Crystal	Space group	System	experimental value	Theory	Remark	Result
CuAu-ordered Ga$_2$SbAs	-	+1.6% biaxial strain parallel to (110)	-	MACE-MPA-0 (machine-learned potential)	-	volume 27.1 Å³ per atom
Nb4Zn3In6Si3	Pmm2	-	-	LDA	-	density of states within about 0.4 eV of the Fermi level 0.360 states/eV per atom
AlGaCu$_2$Se$_4$	I$\bar{4}$	ε = -1.5% along [001], all other strain components zero	-	PBE	-	mean distance to the nearest neighbour 2.428 Å; shortest distance from Se to its first shell of neighbours 2.423 Å; longest distance from Se to its first shell of neighbours 2.456 Å
zirconium(IV) sulfide (ZrS$_2$)	P2$_1$/c	+2.4% biaxial strain parallel to (001)	-	PBEsol	-	hole mass (harmonic mean over directions) 0.445 m_e; energy relative to the unstrained cell 9.768 meV/atom; mean in-plane stress, positive in tension 3.358 GPa
RbCsBr$_8$	Pc	-	-	LDA	-	energy of formation -1.18 eV per atom
vacancy-ordered double perovskite Cs2SnCl6	Fm-3m	+2% biaxial strain in the (001) plane	unstrained Cs2SnCl6 (Fm-3m): optical gap 4.39 eV (powder, UV-vis absorption edge)	GW (G0W0@PBE)	-	calculated band gap 5.28 eV
LiSc2Ga2	P4/mbm	-1.2% biaxial strain in the (100) plane	-	PBE	-	volume 19.2 Å³ per atom
Sn3Se5Te	-	sheet, on the lattice of Mo3Se5Te	-	vdW-DF-cx	-	density of states within about 0.2 eV of the Fermi level 0.480 states/eV per atom
cubic indium(III) phosphide	F$\bar{4}$3m	-	microindentation hardness 4.1 GPa, longitudinal speed of sound 5.13 km/s, transverse speed of sound 3.1 km/s (zincblende, 300 K), Debye temperature 321 K	PET-OMAD-S (machine-learned potential)	-	Vickers hardness (empirical estimate) 4.773 GPa; longitudinal speed of sound in a polycrystal 4.709 km/s; transverse speed of sound in a polycrystal 2.577 km/s; elastic Debye temperature 290.9 K
Nb$_2$Cu$_2$MnO$_8$	C2/c	-	-	PBE+U	-	lattice constant a 20.43 Å; lattice constant b 5.802 Å; lattice constant c 5.412 Å; β of the conventional cell 102.1 °
RuIrCl$_6$	-	2D form, +1% uniaxial strain along the shortest lattice vector	-	SevenNet-0 (machine-learned potential)	-	energy relative to the unstrained cell 0.260 meV/atom; uniaxial stress, positive in tension 0.202 N/m
NbTaCN	R$\bar{3}$m	R$\bar{3}$m configuration, 12% heteroatomic pairs	-	PBEsol	-	energy of formation -0.94 eV per atom
DyNiSb	F-43m	-	-	RPBE	-	net moment 1.70 μB per atom
CoFeB$_2$	Pmn2$_1$	-	-	MACE-MPA-0 (machine-learned potential)	-	bulk modulus 261 GPa
AlBN$_2$	Cm	+1% biaxial strain parallel to (001)	-	PW91	doubtful	hole mass (harmonic mean over directions) 0.984 m_e
Ba3HfTi2O9	P4/mmm	-	-	r2SCAN	-	volume 13.4 Å³ per atom
VGaAg$_2$Te$_4$	I$\bar{4}$	ε = +3% along [001], all other strain components zero	-	BLYP	-	net moment 0.25 μB per atom
InAuZnO$_4$	R3m	lattice fixed to that of ZnAuGaO$_4$	-	PBEsol	-	mean distance to the nearest neighbour 2.007 Å; mean distance from the In site to its 5 nearest neighbours 2.038 Å
Al$_2$Mg$_3$N$_4$	C2/c	-	-	HSE06@PBE	-	calculated smallest direct gap 3.902 eV
L12 In$_3$Y	-	-	-	optB88-vdW	-	energy of formation -0.44 eV per atom
LiSbSe$_2$	-	2D form	-	PBE	without LO-TO splitting	top optical phonon 267 cm⁻¹
Sn$_4$CoGd	Pmma	-	-	PBE+U	-	net moment 1.23 μB per atom
molybdenum monocarbide (MoC)	F$\bar{4}$3m	-	-	LDA	-	volume 12.3 Å³ per atom
epsilon-Ag3Sn	Pmmn	+1.6% uniaxial strain along [001], other dimensions held	-	PBE	-	density of states within about 0.2 eV of the Fermi level 0.300 states/eV per atom; energy relative to the unstrained cell 1.535 meV/atom; uniaxial stress, positive in tension 1.369 GPa
LaLiSb$_2$O$_7$	I$\bar{4}$m2	-4.5% biaxial strain parallel to (001)	-	SCAN	-	hole mass (harmonic mean over directions) 1.587 m_e
aluminium arsenate (AlAsO$_4$)	I$\bar{4}$	[001] axis strained uniaxially by -3%	-	PBEsol	-	static permittivity 4.3
TaTiPb$_2$O$_6$	P4/mmm	[110] axis strained uniaxially by +0.8%	-	SCAN	-	density of states within about 0.2 eV of the Fermi level 0.276 states/eV per atom; spin polarisation near the Fermi level 51.05 %
BeKN	Cmce	-	-	PBE+D4	-	mean electron mass 0.42 electron masses
Zn$_3$Ca$_2$O$_5$	Immm	P = 4 GPa	-	MACE-MPA-0 (machine-learned potential)	-	volume 11.9 Å³ per atom
GaAlAs$_2$	Cm	-	-	LDA	-	volume 22.3 Å³ per atom
BTaO$_4$	I4$_1$/amd	-	-	r2SCAN	-	bulk modulus 299 GPa
InGa3O6	R-3	R-3 order with 50% unlike pairs	-	SevenNet-l3i5 (machine-learned potential)	-	energy relative to the R3 order 7.964 meV/atom